Simulation summary

When Ca2TeSe (P4/mmm) is calculated with GGA-PBEsol, the mass per unit volume is 4.196 g/cc, the mean distance to the closest neighbouring atom is 2.963 Å, the cell length a is 4.320 Å and the unit-cell edge length c is 24.32 Å.

When SrCaRh3O8 (R3m) is calculated with MACE-MPA-0 (machine-learned potential), the C44 is 30.70 GPa, the νH is 0.360, the polycrystalline longitudinal sound velocity is 5.359 km/s, the polycrystalline transverse sound velocity is 2.508 km/s and the Debye temperature (elastic) is 351.3 K.

When C2Ge2Si3Sn (Pmm2) (+2.4% biaxial strain in the (001) plane) is calculated with DFT-LDA, the calculated electronic band gap is 0.00 eV.

We ran rev-vdW-DF2 on AlSe (C2/m) and found that its atomic volume is 25.7 Å3/atom.

When calcite CaCO3 (R-3c) is calculated with r2SCAN+D4, the atomic volume is 12.2 Å3/atom. In experiments on it, the volume is 12.29 Å³/atom (298 K, diffraction).

When wurtzite SZn (+2% biaxial strain in the (0001) plane) is calculated with Stillinger-Weber (force field) (remark: without LO-TO splitting), the highest Γ-point phonon frequency is 466 cm^-1. When unstrained SZn (F-43m) is measured, the highest zone-centre phonon is 277 cm⁻¹ (Raman scattering at room temperature).

When TaW3 (Pm-3n) is calculated with GGA-PBEsol, the atomic volume is 16.5 Å3/atom.

When chalcopyrite P2SnZn (I-42d) is calculated with GGA-PBEsol, the directional harmonic mean hole mass ⟨1/mh*⟩⁻¹ is 0.144 m0.

We ran GGA-PBEsol on CoNi2Pd (P4/mmm) and found that its calculated electronic band gap is 0.00 eV.

We ran PET-OMAD-S+D3(BJ) (machine-learned potential) on Hf2S10SnZr2 (P-3m1) and found that its lowest optical-branch frequency at the BZ center (negative for an imaginary mode) is 19.33 cm^-1.

We ran HSE06@PBE on CaMgNH (I-4m2) and found that its calculated lowest direct bandgap is 3.067 eV.

When Al4CoNi3 (P4/mmm) (at 1.5 GPa) is calculated with DFT-LDA, the near-Fermi-level density of states (DOS, window half-width ≈ 0.2 eV) is 0.461 states/eV per atom.

When As2BaCoFe (I-4m2) is calculated with GGA-PBE, the near-Fermi-level density of states (DOS, window half-width ≈ 0.2 eV) is 0.566 states/eV per atom.

We ran DFT-LDA on Si11Sn (C222) (remark: doubtful: it includes the strain energy of another functional's geometry) and found that its heat of formation is 0.25 eV per atom.

We ran GGA-PBEsol on magnesite (CMgO3) (R-3c) and found that its directional harmonic mean hole mass ⟨1/mh*⟩⁻¹ is 3.230 m0.

When ordered Sc0.5In0.5N (R-3m) is calculated with PBE+D2, the calculated electronic band gap is 1.87 eV.